First-principles data

Task: estimate the PBE result for tetragonal ZrVC₂ (#123).
Answer: atomic volume 11 Å³/atom

Q: What does PBE give for double perovskite Ba₂ZnMoO₆?
A: The atomic volume is 14 Å³/atom.

In the lab, unstrained FeAs (Pnma) shows a volume of 13.82 Å³/atom (diffraction).
Q: What does PBEsol give for MnP-type FeAs (Pnma) (+3% biaxial strain in the (001) plane)?
A: The atomic volume is 13 Å³/atom.

Q: What does MACE-MPA-0 (machine-learned potential) give for cubic FeCo₂Si (#225)?
A: The atomic volume is 11 Å³/atom.

Measurements on SiC (P3m1) find a volume of 10.33 Å³/atom (diffraction).
Task: estimate the PBE result for 15R-SiC.
Answer: atomic volume 10 Å³/atom

Task: estimate the PET-MAD-S 1.6 (machine-learned potential) result for monoclinic YScAlInN₄ (#8) (+1.2% uniaxial strain along [001]).
Answer: atomic volume 12 Å³/atom

Task: estimate the MACE-MPA-0 (machine-learned potential) result for Hg2Nb2O7 (Fd-3m) (+0.5% biaxial strain in the (001) plane).
Answer: atomic volume 14 Å³/atom

Task: estimate the PBEsol result for Pb2Bi2Te5 (Cm).
Answer: atomic volume 35 Å³/atom

Task: estimate the PET-MAD-S 1.6 (machine-learned potential) result for orthorhombic TaVSe₅ (#25).
Answer: atomic volume 32 Å³/atom

Q: What does r2SCAN give for GaAl2Sb3 (P3m1)?
A: The atomic volume is 29 Å³/atom.

Task: estimate the revPBE result for cubic ordered Ga₀.₂₅In₀.₇₅N (#215).
Answer: atomic volume 16 Å³/atom

Q: What does PBE give for rhombohedral Zr₃C₂ (#160)?
A: The atomic volume is 16 Å³/atom.

Q: What does PBE give for monoclinic IrCoNi₂Si₄ (#6) (+1.5% biaxial strain in the (001) plane)?
A: The atomic volume is 13 Å³/atom.

Q: What does LDA give for BaHfS3 (P63/mmc)?
A: The atomic volume is 23 Å³/atom.

Task: estimate the PBE result for monoclinic PtNi₃Si₄ (#6) (at 2.5 GPa).
Answer: atomic volume 13 Å³/atom

Task: estimate the PBEsol result for orthorhombic Sb₂GaPAs₂ (#71) (at 2 GPa).
Answer: atomic volume 21 Å³/atom

Task: estimate the PBE result for orthorhombic Pb₃SSeTe (#44).
Answer: atomic volume 31 Å³/atom

Measurements on H2O (R-3) find a volume of 8.45 Å³/atom (diffraction).
Task: estimate the LDA result for tetragonal H₂O (#102).
Answer: atomic volume 5 Å³/atom

Task: estimate the rev-vdW-DF2 result for trigonal CdGeSb₂Se₅ (#156) (+0.5% biaxial strain in the (0001) plane).
Answer: atomic volume 25 Å³/atom

Task: estimate the PBE result for tetragonal LaYB₄C₄ (#83).
Answer: atomic volume 11 Å³/atom

Q: What does MACE-MPA-0 (machine-learned potential) give for cubic Rb₄SeS₄ (#215)?
A: The atomic volume is 36 Å³/atom.

Task: estimate the PBE+D3(BJ) result for rhombohedral HgSnS₃ (#148).
Answer: atomic volume 23 Å³/atom

Task: estimate the PBEsol result for rhombohedral ordered InAs₀.₆Sb₀.₄ (#160).
Answer: atomic volume 31 Å³/atom

In experiments on CaSO4 (Cmcm), the volume is 12.73 Å³/atom (diffraction).
Task: estimate the MACE-MPA-0 (machine-learned potential) result for orthorhombic CaSO₄ (#63).
Answer: atomic volume 15 Å³/atom